Simulation summary

| compound | symmetry | case | theory | remark | volume [Å³ per atom] | expt. |
|---|---|---|---|---|---|---|
| stannite Cu2HgGeS4 | I-42m | +2.25% biaxial strain in the (001) plane | r2SCAN | - | 20.2 | unstrained Cu2HgGeS4 (I-42m): volume 19.84 Å³/atom (diffraction) |
| Cs4LiFeBr8 | P4/mmm | +1.5% biaxial strain in the (001) plane | PET-OMat-S (machine-learned potential) | - | 48.5 | - |
| K2NiF4-type Sr2ZrO4 | - | -3% biaxial strain in the (001) plane | rigid-ion Morse (force field) | - | 15.1 | - |
| CsAgGe2Cl6 | P4/mmm | - | PBEsol | - | 27.0 | - |
| HgPNI2 | Amm2 | at 1 GPa | optB88-vdW | - | 30.5 | - |
| SrSiSb | R3 | at 0.5 GPa | PET-MAD-S 1.6 (machine-learned potential) | - | 29.6 | - |
| sodium yttrium fluoride (NaYF4) | R-3m | +0.5% uniaxial strain along [0001] | PBE | - | 14.4 | - |
| beta-Zn2V2O7 | C2/m | - | PBEsol | - | 12.0 | volume 12.71 Å³/atom (diffraction) |
| Ba3ZrTi2O9 | Pmm2 | - | rigid-ion Morse (force field) | doubtful | 13.5 | - |
| Sc2TaVO8 | I-4 | -1% biaxial strain in the (001) plane | PBEsol | - | 10.4 | - |
| Sr2Pt2Cd | Immm | - | PET-OMAD-S (machine-learned potential) | - | 24.1 | volume 24.86 Å³/atom (293 K, diffraction) |
| CdScAlO4 | R3m | - | PBEsol | - | 12.3 | - |
| KNaBi2O6 | R3 | - | SevenNet-0 (machine-learned potential) | - | 16.6 | - |
| Lu4Ho8Co3Pb2 | I4/mmm | - | PBE | - | 26.2 | - |
| cubic rubidium lead iodide | - | - | MS2 | - | 49.9 | - |
| TiMoCN | P3m1 | +0.5% uniaxial strain along [0001] | PBE | - | 10.3 | - |
| Ti3Hf2C2N3 | Imm2 | -1% biaxial strain in the (001) plane | PBE | - | 10.7 | - |
| Ga8P7As | R3 | - | SevenNet-l3i5 (machine-learned potential) | - | 19.5 | - |
| NaLiTaNbO6 | R3 | - | r2SCAN+rVV10 | - | 11.2 | - |
| germanium dioxide (GeO2) | P4_32_12 | - | PBEsol | - | 14.9 | GeO2 (P42/mnm): volume 9.20 Å³/atom (diffraction) |
| HfSiO4 | F-43m | - | PBE | - | 23.1 | HfSiO4 (I41/amd): volume 10.73 Å³/atom (diffraction) |
| NaSrTa2O6 | Cmmm | +2% biaxial strain in the (001) plane | LDA | - | 12.7 | - |
| TiNbRu2 | Fm-3m | - | PET-OMAD-S (machine-learned potential) | - | 14.8 | - |
| D022 TaAl3 | I4/mmm | at 16 GPa | SCAN | - | 14.1 | TaAl3 (I4/mmm) at ambient pressure: volume 15.75 Å³/atom (293 K, diffraction) |
| GaIn2P2As | P3m1 | - | PBE | - | 25.8 | - |
| sphalerite (zinc sulfide) | - | -0.5% biaxial strain in the (111) plane | PBEsol | - | 19.1 | unstrained ZnS (F-43m): volume 19.78 Å³/atom (diffraction) |
| WMoN | R3m | at 1.5 GPa | SevenNet-l3i5 (machine-learned potential) | - | 12.1 | - |
| Na2Ag3Cl5 | C2/m | - | SevenNet-l3i5 (machine-learned potential) | - | 22.6 | - |
| InGa3Se4 | Cm | +0.75% uniaxial strain along [100] | PBE+D3(BJ) | - | 25.9 | - |
| Li7Sn2 | Cmmm | +0.5% uniaxial strain along [010] | r2SCAN | - | 17.6 | unstrained Li7Sn2 (Cmmm): volume 17.84 Å³/atom (diffraction) |
| Ga7N2P3As2 | Imm2 | - | PBEsol | - | 17.9 | - |
| CrO | P42/mmc | -0.8% biaxial strain in the (001) plane | r2SCAN | - | 11.5 | - |